Calculated properties

Pb3SnTe4 (space group R-3m) was studied in DFT (PBEsol), where its V/N equals 33 Å^3/atom.

Within r2SCAN+SOC, GeIrPdSi (space group P4mm) is found to have a V/N of 15 Å^3/atom.

Within DFT (r2SCAN), orthorhombic PdTi martensite (biaxially strained by +2.4% in the (100) plane) is found to have a V/N of 16 Å^3/atom. When unstrained PdTi (Pm-3m) is measured, the volume is 16.08 Å³/atom (diffraction).

CuS4V2 (space group Imm2) was studied in WC, where its V/N equals 18 Å^3/atom.

AlRuTa (space group Imma) was studied in optPBE-vdW, where its V/N equals 16 Å^3/atom.

Within hybrid DFT (HSE06), As2CoMnSr (space group F222) (remark: doubtful) is found to have a V/N of 22 Å^3/atom.

Within SevenNet-0 (machine-learned potential), Ti7InN2 (space group Fm-3m) is found to have a V/N of 15 Å^3/atom.

Co2CrMnTa2 (space group C2/m) was studied in SevenNet-0 (machine-learned potential), where its V/N equals 13 Å^3/atom.

Within hybrid DFT (HSE06), CaPtMnSi2 (space group I-4m2) is found to have a V/N of 18 Å^3/atom.

TiAuZnSn (space group Pmmm) was studied in vdW-DF, where its V/N equals 19 Å^3/atom.

Within hybrid DFT (HSE06), MgCdPt2In2 (space group P-4m2) is found to have a V/N of 22 Å^3/atom.

Hf2AgGa (space group Fm-3m) was studied in PET-MAD-S 1.6 (machine-learned potential), where its V/N equals 19 Å^3/atom.

Within hybrid DFT (HSE06), CrF6Y (space group R-3) (biaxially strained by -4.5% in the (0001) plane) is found to have a V/N of 16 Å^3/atom.

CaO3 (space group Aea2) (biaxially strained by +0.5% in the (001) plane) was studied in DFT (PBEsol), where its V/N equals 12 Å^3/atom.

Within BLYP, Cs3PS3 (space group R3m) (under uniaxial strain of -0.75% in the [1-100] direction) (remark: doubtful: it relaxed to a cell whose proportions differ from the given one's by over 8%) is found to have a V/N of 40 Å^3/atom.

Al3P2As (space group I-4m2) (-0.5% biaxial strain in the (110) plane) was studied in DFT (LDA), where its V/N equals 21 Å^3/atom.

Within DFT (PBEsol), AgC2K (space group P4/mmm) (biaxially strained by -1.5% in the (110) plane) is found to have a V/N of 23 Å^3/atom.

As2NbP2Ta (space group Cm) was studied in SOGGA, where its V/N equals 16 Å^3/atom.

Within DFT (LDA), B4Nb3 (space group Immm) (biaxially strained by -2.4% in the (100) plane) is found to have a V/N of 10 Å^3/atom. When unstrained B4Nb3 (Immm) is measured, the volume is 10.97 Å³/atom (diffraction).

Within DFT (r2SCAN), Zr3Nb5Pd2 (space group Amm2) is found to have a V/N of 19 Å^3/atom.

aluminum phosphide (space group P42/mnm) (biaxially strained by -3% in the (100) plane) was studied in DFT (LDA), where its V/N equals 20 Å^3/atom.

Within DFT (PBEsol), LiVOsSi (space group F-43m) is found to have a V/N of 12 Å^3/atom.

Within PBEsol+D3, CdI2-type silicon disulfide (space group P-3m1) (under uniaxial strain of +2.25% in the [11-20] direction) is found to have a V/N of 18 Å^3/atom. As measured, unstrained SiS2 (I-42d) has a volume of 21.34 Å³/atom (diffraction).

AuCu2In (space group P4/mmm) was studied in DFT (r2SCAN), where its V/N equals 15 Å^3/atom.